{"compound": "alpha-osmium tetraphosphide", "method": "DFT-PBEsol", "formation energy from the elements [eV/atom]": -0.44}
{"compound": "NbSeTe", "space_group": "R3m", "system": "ultrathin sheet, 1 layer thick", "method": "MS-B86bl", "remark": "doubtful: it includes the strain energy of another functional's geometry", "formation energy from the elements [eV/atom]": -0.65}
{"compound": "GaZn4Ca5", "space_group": "P4/mmm", "method": "r2SCAN+SOC", "remark": "doubtful: it includes the strain energy of another functional's geometry", "formation energy from the elements [eV/atom]": -0.28}
{"compound": "Ti2Si", "space_group": "P-62m", "method": "GAM", "remark": "doubtful: it includes the strain energy of another functional's geometry", "formation energy from the elements [eV/atom]": -0.82}
{"compound": "ZnPt2Si2", "space_group": "C2/m", "method": "N12", "remark": "doubtful: it includes the strain energy of another functional's geometry", "formation energy from the elements [eV/atom]": -0.52}
{"compound": "Mo5V4", "space_group": "I4/mmm", "method": "optB86b-vdW", "remark": "doubtful: it includes the strain energy of another functional's geometry", "formation energy from the elements [eV/atom]": -0.12}
{"compound": "Ta2NbWRu2", "space_group": "Cmmm", "method": "DFT-HSE06", "remark": "doubtful: it includes the strain energy of another functional's geometry", "formation energy from the elements [eV/atom]": -0.42}
{"compound": "UCs2I5Br", "space_group": "I4mm", "method": "DFT-HSE06", "remark": "doubtful: it includes the strain energy of another functional's geometry", "formation energy from the elements [eV/atom]": -1.65}
{"compound": "Zn3AgRh2", "space_group": "P4/mmm", "method": "DFT-PBEsol", "formation energy from the elements [eV/atom]": -0.31}
{"compound": "cesium hexabromouranate(IV) (Cs2UBr6)", "space_group": "Fm-3m", "method": "rMS-RPBEl", "remark": "doubtful: it includes the strain energy of another functional's geometry", "formation energy from the elements [eV/atom]": -1.52}
{"compound": "Ti2Ta2Co3RuAl8", "space_group": "Fmm2", "method": "DFT-PBEsol", "formation energy from the elements [eV/atom]": -0.33}
{"compound": "Zn2CdS3", "space_group": "Cmc2_1", "method": "MACE-MPA-0 (machine-learned potential)", "formation energy from the elements [eV/atom]": -0.75}
{"compound": "CaZn2Sb2", "space_group": "P-3m1", "method": "DFT-PBEsol", "formation energy from the elements [eV/atom]": -0.43}
{"compound": "Sr4SiGeO8", "space_group": "F222", "method": "MACE-MPA-0 (machine-learned potential)", "formation energy from the elements [eV/atom]": -2.91}
{"compound": "SnPbCdZnK4", "space_group": "Cm", "method": "DFT-r2SCAN", "formation energy from the elements [eV/atom]": -0.26}
{"compound": "ZnSn2O3", "space_group": "Pmmn", "system": "ultrathin sheet, 1 layer thick", "method": "DFT-r2SCAN", "remark": "doubtful: it includes the strain energy of another functional's geometry", "formation energy from the elements [eV/atom]": -1.33}
{"compound": "Al2La2SrGe4", "space_group": "Cm", "method": "DFT-PBEsol", "formation energy from the elements [eV/atom]": -0.62}
{"compound": "B4As3P", "space_group": "P63mc", "method": "DFT-r2SCAN", "formation energy from the elements [eV/atom]": -0.19}
{"compound": "In3GaSe2S2", "space_group": "Pm", "method": "SevenNet-0+D3(BJ) (machine-learned potential)", "formation energy from the elements [eV/atom]": -0.56}
{"compound": "Mo4V", "space_group": "C2/m", "method": "DFT-r2SCAN", "formation energy from the elements [eV/atom]": -0.08}
{"compound": "copper germanium sulfide (Cu2GeS3)", "space_group": "Fdd2", "method": "DFT-HSE06", "remark": "doubtful: it includes the strain energy of another functional's geometry", "formation energy from the elements [eV/atom]": -0.42, "measured": "Cu2GeS3 (Cc): formation enthalpy = -213.7 kJ/mol (298 K, EMF with Cu4RbCl3I2 solid electrolyte)"}
{"compound": "FeCo2Pt3Ni2", "space_group": "P4mm", "method": "r2SCAN+rVV10", "remark": "doubtful: it includes the strain energy of another functional's geometry", "formation energy from the elements [eV/atom]": -0.12}
{"compound": "Y2Cu3Al2", "space_group": "C2/m", "method": "DFT (LDA)", "formation energy from the elements [eV/atom]": -0.34}
{"compound": "Zr6HfSc", "space_group": "Amm2", "method": "MACE-MPA-0 (machine-learned potential)", "formation energy from the elements [eV/atom]": -0.01}
{"compound": "Ti6CSb2", "space_group": "Fm-3m", "method": "DFT-HSE06", "remark": "doubtful: it includes the strain energy of another functional's geometry", "formation energy from the elements [eV/atom]": -0.56}
{"compound": "Pt4MoW", "space_group": "P4/mmm", "method": "DFT-PBEsol", "formation energy from the elements [eV/atom]": -0.34}
{"compound": "Ta2Se8ICl", "space_group": "P1", "method": "r2SCAN+D3(BJ)", "formation energy from the elements [eV/atom]": -0.59}
{"compound": "NiAuSn6", "space_group": "C2/m", "method": "DFT-r2SCAN", "formation energy from the elements [eV/atom]": -0.01}
{"compound": "Zn5MnZr2Hf4", "space_group": "Cm", "method": "DFT-PBEsol", "formation energy from the elements [eV/atom]": -0.23}
{"compound": "TiBa2S3Se", "space_group": "Immm", "method": "DFT-r2SCAN", "formation energy from the elements [eV/atom]": -2.02}
{"compound": "TaV3Cr2Co2", "space_group": "I4mm", "method": "DFT-r2SCAN", "remark": "doubtful", "formation energy from the elements [eV/atom]": -0.06}
{"compound": "In3Pd2Ca3Ge", "space_group": "P-62m", "method": "DFT-r2SCAN", "formation energy from the elements [eV/atom]": -0.65}